At the MACE-MPA-0 (machine-learned potential) level, WCrN [P4/nmm, no. 129] shows a lowest optical-branch frequency at the BZ center (negative for an imaginary mode) of 54.74 cm-1.

At the DFT (PBEsol) level, BaSrBiF [P4/nmm, no. 129] shows a lowest optical-branch frequency at the BZ center (negative for an imaginary mode) of 32.61 cm-1.

According to r2SCAN meta-GGA, CaCuAgSi$_{2}$ [I$\bar{4}$m2, no. 119] has a ρ$_{0λ}$ along c of 11.87 10⁻¹⁶ Ω m².

At the DFT-LDA level, RbTaSCl$_{4}$ [C2, no. 5] shows a V/N of 24 Å³/atom.

According to DFT-LDA, Pb$_{4}$CdSe$_{2}$Te$_{3}$ [R3m, no. 160] has a V/N of 29 Å³/atom.

As measured, BaTiO3 (R3m) has a highest zone-centre phonon of 522 cm⁻¹ (single crystal, Raman scattering). At the DFT (PBEsol) level, rhombohedral BaTiO$_{3}$ (remark: without LO-TO splitting) shows an ω$_{max}$(Γ) of 517 cm-1.

At the PET-MAD-S 1.6 (machine-learned potential) level, CaSn2Pb2S5 [Imm2] (remark: doubtful: the cell and its end members may not have kept one structure) shows a mixing enthalpy with respect to Immm CaPb$_{4}$S$_{5}$ and Immm CaSn$_{4}$S$_{5}$ of 4.138 meV per atom.

According to r2SCAN+D4, PNO [I212121] (-1.6% uniaxial strain along [100]) has a calculated bandgap of 5.7 eV.

At the vdW-DF2 level, LaZnGa [Ima2, no. 46] shows a calculated bandgap of 0.0 eV.

According to SCAN, CsRbK$_{2}$BeAs$_{2}$ [R3m, no. 160] has an electron effective mass m* of 0.29 mₑ.

According to mBEEF, LaYCu$_{2}$O$_{4}$ [P$\bar{3}$m1, no. 164] has an electron effective mass m* of 1.01 mₑ.

According to DFT (PBEsol), BeZn$_{3}$Hg$_{2}$S$_{5}$Se [Cm, no. 8] has a ΔH$_{f}$ of -0.6 eV/atom.

At the HSE06+D3(BJ) level, In$_{2}$BiSbS$_{2}$ [Cm, no. 8] (uniaxial strain ∥ [010]: -3%) shows a lowest optical-branch frequency at the BZ center (negative for an imaginary mode) of 45.44 cm-1.

At the HSE06 hybrid DFT level, RbOsF$_{6}$ [R$\bar{3}$, no. 148] (lattice fixed to that of KOsF$_{6}$) shows a net magnetization of 0.4 μB/atom.

According to DFT (PBEsol), KSe [P6$_{3}$/mmc, no. 194] has a V/N of 33 Å³/atom.

According to r2SCAN meta-GGA, PdAgO$_{2}$ [P2/m, no. 10] has a lattice parameter a of 6.204 Å, a unit-cell parameter b of 3.021 Å, a lattice parameter c of 6.338 Å, a volumetric mass density of 7.747 g cm⁻³, an average nearest-neighbour interatomic distance of 2.047 Å and a lattice angle β of the conventional cell of 117.3 deg.

According to DFT-LDA, MgInBr$_{2}$Cl [P4/mmm, no. 123] (+3% strain along [110], no Poisson relaxation) has an E$_{strain}$ of 3.624 meV per atom and a uniaxial normal stress (compression negative) of 1.577 GPa.

According to HSE06 hybrid DFT, MoS$_{3}$ [Imma, no. 74] has a lowest optical-branch frequency at the BZ center (negative for an imaginary mode) of -290.8 cm-1.

According to PET-OMat-S (machine-learned potential), Pb3Ge2Si [P3m1] has a ΔH$_{f}$ of 0.3 eV/atom.

At the HSE06 hybrid DFT level, W$_{4}$C$_{2}$SiGe [P$\bar{6}$m2, no. 187] (lattice fixed to that of Ta$_{4}$C$_{2}$SiGe) shows an electronic density of states near the Fermi level (within about 0.2 eV) of 0.424 states/eV per atom.

At the DFT (PBEsol) level, InGaAl2P4 [Amm2, no. 38] shows a V/N of 22 Å³/atom.

Experimentally, CuGeO3 (Pmma) has a volume of 11.95 Å³/atom (diffraction). According to rVV10, orthorhombic CuGeO3 [Pmma] (remark: not the ground state) has a V/N of 12 Å³/atom.

At the DFT (PBEsol) level, MgZnLa$_{4}$N$_{4}$ [Cmmm, no. 65] shows an isotropic aggregate V$_{S}$ of 3.081 km/s and a Debye characteristic temperature from elastic data of 387.7 K.

According to r2SCAN meta-GGA, In$_{4}$NSbAs$_{2}$ [Pm, no. 6] has a ΔH$_{f}$ of -0.1 eV/atom.